DFT results

hexagonal SnPbNa₂O₄ (P-6m2, no. 187) by DFT-PBEsol => density of electronic states g(E) within roughly 0.2 eV on either side of the Fermi level 0.089 states/eV per atom
hexagonal NbVC₂ (P-6m2, no. 187), -3% biaxial strain in the (0001) plane by DFT-r2SCAN => density of electronic states g(E) within roughly 0.2 eV on either side of the Fermi level 0.529 states/eV per atom, avg. Fermi velocity vF 3.637 10⁵ m/s, elastic strain energy 31.48 meV per atom, mean in-plane stress (negative in compression) -17.67 GPa
tetragonal ordered Ta₀.₅Nb₀.₅N (P4/mmm, no. 123) by DFT-r2SCAN (remark: doubtful) => density of electronic states g(E) within roughly 0.2 eV on either side of the Fermi level 0.438 states/eV per atom, avg. Fermi velocity vF 8.298 10⁵ m/s
hexagonal Zn₃Mn (P6₃/mmc, no. 194) by RPBE => density of electronic states g(E) within roughly 0.2 eV on either side of the Fermi level 0.401 states/eV per atom, spin polarisation of the electronic states near the Fermi level -19.18 %, highest spin moment of any atom 3.147 μB [experiment: Zn3Mn (α): ordered moment = 2.5 μB (for Mn, neutron diffraction)]
orthorhombic NiP₂ (Pnnm, no. 58) by revPBE => density of electronic states g(E) within roughly 0.2 eV on either side of the Fermi level 0.274 states/eV per atom
orthorhombic AuTe₂I (Pmma, no. 51), -2.4% uniaxial strain along [010] by DFT-r2SCAN (remark: doubtful) => density of electronic states g(E) within roughly 0.2 eV on either side of the Fermi level 0.080 states/eV per atom
hexagonal SnYPI₂ (P-6m2, no. 187), at 6 GPa by DFT (LDA) (remark: doubtful) => density of electronic states g(E) within roughly 0.2 eV on either side of the Fermi level 0.290 states/eV per atom
hexagonal CuF (P6₃/mmc, no. 194) by DFT-PBE (remark: doubtful) => density of electronic states g(E) within roughly 0.2 eV on either side of the Fermi level 0.460 states/eV per atom
trigonal GaAgSeTe (P3m1, no. 156), -2.4% uniaxial strain along [0001] by DFT-PBE => density of electronic states g(E) within roughly 0.2 eV on either side of the Fermi level 0.357 states/eV per atom, avg. Fermi velocity vF 6.253 10⁵ m/s
monoclinic SnSi₃C₂Ge₂ (Cm, no. 8), -2% uniaxial strain along [001] by DFT-PBE => density of electronic states g(E) within roughly 0.2 eV on either side of the Fermi level 0.079 states/eV per atom
double perovskite Ba2FeMoO6 (Fm-3m), +0.75% uniaxial strain along [111] by DFT-PBEsol => density of electronic states g(E) within roughly 0.2 eV on either side of the Fermi level 0.193 states/eV per atom, spin polarisation of the electronic states near the Fermi level -100 %, highest spin moment of any atom 3.693 μB, elastic strain energy 0.468 meV per atom, applied uniaxial stress (σ > 0 for tension) 1.723 GPa [experiment: Ba2FeMoO6 (Fm-3m): ordered moment = 4.1 μB (for Fe, give or take 0.1, at 10 K, by neutron diffraction, on a powder)]
hexagonal WN (P-6m2, no. 187) by DFT-PBE => density of electronic states g(E) within roughly 0.2 eV on either side of the Fermi level 0.517 states/eV per atom, avg. Fermi velocity vF 7.007 10⁵ m/s